| Crystal | Space group | System | Method | Remark | Result | experiment |
|---|---|---|---|---|---|---|
| intermetallic Cu$_2$AgZn | Pm, No. 6 | - | DFT-LDA | - | mean density of states in a window of roughly ±0.2 eV centred on E$_F$ 0.256 states/eV per atom | - |
| LaNi$_4$Ge (lanthanum nickel germanide) | Cmmm, No. 65 | - | HSE | - | mean density of states in a window of roughly ±0.2 eV centred on E$_F$ 0.459 states/eV per atom; Voigt–Reuss–Hill shear modulus 49.31 GPa; Young's modulus (Voigt–Reuss–Hill average) 132.0 GPa; ν$_{VRH}$ 0.339; polycrystalline longitudinal sound velocity 4.877 km s⁻¹; transverse acoustic velocity v$_T$ in polycrystalline form 2.409 km s⁻¹ | - |
| NbTi$_3$Sb$_2$P$_2$ | P3m1, No. 156 | - | r²SCAN | - | mean density of states in a window of roughly ±0.2 eV centred on E$_F$ 0.407 states/eV per atom | - |
| InGaN2 | I-42d | +1% biaxial strain in the (001) plane | HSE | - | calculated minimum direct energy gap 1.408 eV | In0.5Ga0.5N (alloy, wurtzite, P63mc): band gap = 1.75 eV (film, 295 K, optical absorption) |
| PTaO$_4$ | Cm, No. 8 | - | r2SCAN+D3(BJ)-ATM | doubtful | effective mass of electrons 0.69 m_0 | - |
| Cu3In | I4/mmm | on the lattice of Cu3Al | r²SCAN | - | nearest-neighbor distance averaged over all atoms 2.548 Å; mean distance between the indium site and the 12 closest atoms 2.574 Å | - |
| In6NP2As3 | P3m1 | - | GGA-PBEsol | - | Voigt–Reuss–Hill shear modulus 26.25 GPa; Young's modulus (Voigt–Reuss–Hill average) 69.30 GPa; stiffness matrix element C11 100.6 GPa; stiffness matrix element C12 47.84 GPa; stiffness matrix element C13 39.81 GPa; stiffness matrix element C33 122.2 GPa | - |
| KAsO3 | R-3 | - | GGA-PBEsol | - | bulk modulus K 81 GPa | - |
| zirconium monosulfide | P4/nmm, No. 129 | - | GGA-PBEsol | - | bulk modulus K 139 GPa | - |
| SrZn2CdGa | I4mm | - | PET-MAD-S 1.6 (machine-learned potential) | - | formation energy -0.33 eV/atom | - |
| germanium monoxide | Imm2, No. 44 | pressurized to 4 GPa | r2SCAN+rVV10 | - | maximum distance from O to its first-shell neighbors 1.952 Å; change in cell volume -18.32 % | - |
| MgWF$_6$ (magnesium tungsten fluoride) | Fm$\bar{3}$m, No. 225 | - | GGA-PBEsol | - | lowest Γ-point phonon frequency excluding acoustic modes (imaginary reported as negative) 34.67 cm-1 | - |
| SrIn$_2$P$_2$ (strontium indium phosphide) | R$\bar{3}$m, No. 166 | - | vdW-DF-cx | doubtful: it includes the strain energy of another functional's geometry | formation energy -0.62 eV/atom | - |
| Sn$_4$PbSeTe$_4$ | Cm, No. 8 | - | optB88-vdW | doubtful: the gap is so narrow that the bands may be inverted | effective mass of electrons 0.13 m_0 | - |
| YCoP2 | I-4m2 | - | GGA-PBEsol | - | lowest Γ-point phonon frequency excluding acoustic modes (imaginary reported as negative) 169.1 cm-1 | - |
| NbPt | Pmma | +5.4% shear strain between [010] and [001] | r²SCAN | - | nearest-neighbor distance averaged over all atoms 2.760 Å; shortest Pt–X distance (X in the first shell) 2.760 Å; maximum distance from Pt to its first-shell neighbors 3.010 Å | - |
| Hf2WSb | P4/mmm | - | GGA-PBEsol | without LO-TO splitting | highest-frequency Γ mode without LO–TO splitting 176 cm-1 | - |
| MnPb2 | I4/mcm | on the lattice of MnSn2 | GGA-PBEsol | - | magnetic moment 0.74 μ_B/atom | - |
| HfTiCN | Pmma, No. 51 | - | PET-MAD-S 1.6 (machine-learned potential) | - | lowest Γ-point phonon frequency excluding acoustic modes (imaginary reported as negative) 138.5 cm-1 | - |
| LiCd$_2$InS$_4$ (lithium cadmium indium sulfide) | I$\bar{4}$2m, No. 121 | - | SevenNet-0 (machine-learned potential) | - | Voigt–Reuss–Hill shear modulus 15.57 GPa; Young's modulus (Voigt–Reuss–Hill average) 41.60 GPa; stiffness matrix element C11 52.88 GPa; stiffness matrix element C12 35.30 GPa; stiffness matrix element C13 37.03 GPa; stiffness matrix element C33 57.68 GPa | - |
| Al$_2$InB$_2$As$_5$ | Cm, No. 8 | - | HSE | - | mean atomic volume 19.7 Å³ per atom | - |
| Sr2Au3Ge | R-3m | -1.5% biaxial strain in the (0001) plane | HISS | - | mean atomic volume 22.8 Å³ per atom | - |
| yttrium niobate | P2/c, No. 13 | under uniaxial strain of +1.2% in the [100] direction | HSE | - | mean atomic volume 12.2 Å³ per atom | unstrained YNbO4 (C2/c): volume = 12.22 Å³/atom (diffraction) |
| K$_2$YSbTe$_4$ | P2/m, No. 10 | - | GW (G₀W₀@r2SCAN) | - | calculated E$_g$ 1.93 eV | - |
| Li$_3$TaS$_3$Te | R3m, No. 160 | - | DFT-LDA | - | stiffness matrix element C13 8.84 GPa; stiffness matrix element C33 12.34 GPa; stiffness matrix element C44 9.48 GPa; ν$_{VRH}$ 0.305; polycrystalline longitudinal sound velocity 2.301 km s⁻¹; transverse acoustic velocity v$_T$ in polycrystalline form 1.219 km s⁻¹ | - |
| Sn3SiO8 | R-3 | - | optB86b-vdW | - | effective mass of electrons 0.19 m_0 | - |
| intermetallic Ti$_2$Ru$_3$Al | P4/mmm, No. 123 | ε$_{biax}$ = +1.2% in the (001) plane | SevenNet-l3i5 (machine-learned potential) | without LO-TO splitting | highest-frequency Γ mode without LO–TO splitting 393 cm-1 | - |
| intermetallic ZrRhAl$_2$ | P4/mmm, No. 123 | - | GGA-PBEsol | - | stiffness matrix element C13 99.39 GPa; stiffness matrix element C33 216.6 GPa; stiffness matrix element C44 96.84 GPa; free-carrier plasma energy averaged over all directions 4.911 eV; intraband plasma energy for polarisation parallel to the basal plane 5.467 eV; free-carrier plasma energy in the c direction 3.548 eV | - |
| Ca2SiF8 | C2/m | on the lattice of Sr2SiF8 | GGA-PBEsol | without LO-TO splitting | highest-frequency Γ mode without LO–TO splitting 755 cm-1 | - |
| Ti$_2$InC MAX phase | - | ε$_{biax}$ = +3.6% in the (10$\bar{1}$0) plane | HSE | - | mean density of states in a window of roughly ±0.2 eV centred on E$_F$ 0.236 states/eV per atom | - |
| Cd$_3$Sn$_3$S$_2$Se$_4$ | P$\bar{3}$m1, No. 164 | - | MS-B86bl | - | calculated E$_g$ 0.00 eV | - |
| SbGaF$_6$ | R$\bar{3}$, No. 148 | using the SbAlF$_6$ cell parameters | PET-MAD-S 1.6+D3(BJ) (machine-learned potential) | without LO-TO splitting | highest-frequency Γ mode without LO–TO splitting 562 cm-1 | - |